Simulation summary

Within r2SCAN, NiAs-type ScTe (remark: without LO-TO splitting) is found to have a maximum zone-center phonon frequency (no LO-TO splitting) of 212 cm-1.

Sb<sub>2</sub>Se<sub>2</sub>Te (R3m) was studied in rVV10 (remark: without LO-TO splitting), where its maximum zone-center phonon frequency (no LO-TO splitting) equals 178 cm-1.

Within PET-OMat-S (machine-learned potential), Mo<sub>5</sub>Ti (Cmmm) (remark: without LO-TO splitting) is found to have a maximum zone-center phonon frequency (no LO-TO splitting) of 272 cm-1.

Within HSE06, cubic O<sub>3</sub>Re (at 6 gigapascals) (remark: without LO-TO splitting) is found to have a maximum zone-center phonon frequency (no LO-TO splitting) of 761 cm-1.

Within PBEsol, ordered ZnS<sub>0.25</sub>Se<sub>0.75</sub> (P-43m) (remark: without LO-TO splitting) is found to have a maximum zone-center phonon frequency (no LO-TO splitting) of 287 cm-1.

Within PBEsol, Hg5Se2Te3 (R3m) (remark: without LO-TO splitting) is found to have a maximum zone-center phonon frequency (no LO-TO splitting) of 165 cm-1.

InP (Fm-3m) (on the lattice of ScP) was studied in PBEsol (remark: without LO-TO splitting), where its maximum zone-center phonon frequency (no LO-TO splitting) equals 239 cm-1. Measurements on unstrained InP (zinc blende (B3), F-43m) find a highest zone-centre phonon of 306.9 cm⁻¹ (confocal micro-Raman).

Al<sub>2</sub>GaZr (I4/mmm) (at 10 gigapascals) was studied in HSE06 (remark: without LO-TO splitting), where its maximum zone-center phonon frequency (no LO-TO splitting) equals 339 cm-1.

Within MACE-MPA-0 (machine-learned potential), K3Au2Br (P4/mmm) (remark: without LO-TO splitting) is found to have a maximum zone-center phonon frequency (no LO-TO splitting) of 133 cm-1.

Within PBEsol, BaCaCdTe3 (Cmcm) (remark: without LO-TO splitting) is found to have a maximum zone-center phonon frequency (no LO-TO splitting) of 189 cm-1.

GeIrPd (P4/nmm) was studied in SevenNet-0 (machine-learned potential) (remark: without LO-TO splitting), where its maximum zone-center phonon frequency (no LO-TO splitting) equals 243 cm-1.

BaO<sub>3</sub>Zr (C222<sub>1</sub>) (fixed BaTiO<sub>3</sub> cell) was studied in PBEsol (remark: without LO-TO splitting), where its maximum zone-center phonon frequency (no LO-TO splitting) equals 962 cm-1. Experiment gives unstrained BaO3Zr (cubic perovskite, Pm-3m) a highest zone-centre phonon of 516 cm⁻¹ (single crystal, infrared reflectivity with Kramers-Kronig analysis).

Nb5In3 (Cmmm) was studied in PBEsol (remark: without LO-TO splitting), where its maximum zone-center phonon frequency (no LO-TO splitting) equals 239 cm-1.

Au<sub>5</sub>SbSi (P4/mmm) was studied in MACE-MPA-0 (machine-learned potential) (remark: without LO-TO splitting), where its maximum zone-center phonon frequency (no LO-TO splitting) equals 220 cm-1.

Within LDA, MgAg2Te2 (P-3m1) (remark: without LO-TO splitting) is found to have a maximum zone-center phonon frequency (no LO-TO splitting) of 203 cm-1.

Within PBEsol, CdPb<sub>4</sub>Se<sub>5</sub> (R-3m) (remark: without LO-TO splitting) is found to have a maximum zone-center phonon frequency (no LO-TO splitting) of 152 cm-1.